Simulation summary

[DFT-LDA] VZr₂N₃ (space group Immm), (010) facet, 8.9 Å film (remark: doubtful: it includes the strain energy of another functional's geometry): γ_surf = 1.68 J/m²
[r²SCAN] Mg3MnO4 (space group I4/mmm), (100) surface, 4.3 Å film (remark: not the ground state): maximum local spin moment = 4.304 μB
[DSH] NbCuO₃ (space group P1̄), Ag(Cu), 1 in 6: computed largest energy gap near the Fermi level = 2.983 eV, computed occupied-unoccupied gap = 2.983 eV; vs expt.: undoped NbCuO3 (phase not stated): band gap = 2.0 eV (approximate)
[r2SCANh] Ge₇Si₅ (space group Pm): computed largest energy gap near the Fermi level = 1.145 eV, computed occupied-unoccupied gap = 1.145 eV
[rMS-RPBEl] ZnSnPBi (space group Cc): volume per atom = 28.4 Å3/atom
[HSE] HfGaAl (space group P4/nmm), (100) surface, 5.8 Å film (remark: doubtful: it includes the strain energy of another functional's geometry): γ_surf = 1.78 J/m²
[PET-OMat-S (machine-learned potential)] Al₄Ni₂ScCa (space group Amm2): frequency of the lowest Γ-point optical mode (negative values denote imaginary frequencies) = 141.4 cm⁻¹
[GGA-PBEsol] TaMo2C2 (space group P4/mbm): bulk modulus B0 = 325 GPa
[GGA-PBEsol] SrAu2Sn2 (space group P21/m), (010) surface, 6.9 Å film: electron work function = 3.88 eV
[r2SCAN+D3(BJ)-ATM] Zr₅Ge₄ (space group P6₃/mcm), neutral V(Ge) (8-fold site), 36-atom cell: electronic DOS in a window of about ±0.4 eV centered on the Fermi energy = 0.497 states/eV per atom
[HSE06@PBE] NbTaO₅ (space group P2₁/m), (010) facet, 3.8 Å film: conduction band minimum below the vacuum level = 3.25 eV
[HSE06+D3(BJ)] NbZr₂Hf₂S₁₀ (space group P3m1), neutral V(S) (site 1 of 10), 45-atom cell, from the pure elements (remark: doubtful: it includes the strain energy of another functional's geometry): energy of formation = 4.30 eV
[GW (G₀W₀@r2SCAN)] AlGaPAs (space group P3m1): computed largest energy gap near the Fermi level = 1.927 eV, computed occupied-unoccupied gap = 1.927 eV
[BEEF-vdW] Sn₆Ni₅Mg₄ (space group Cm), neutral V(Mg) (site 3 of 4), 45-atom cell: electronic DOS in a window of about ±0.4 eV centered on the Fermi energy = 0.489 states/eV per atom
[LAK] Pt₃Yb (space group Pm3̄m): volume per atom = 17.2 Å3/atom; vs expt.: volume = 16.55 Å³/atom (diffraction)
[GGA-PBEsol] cadmium dichloride, neutral V(Cl) in a sheet, 36-atom cell: total magnetic moment per cell = 1 μB, maximum local spin moment = 0.053 μB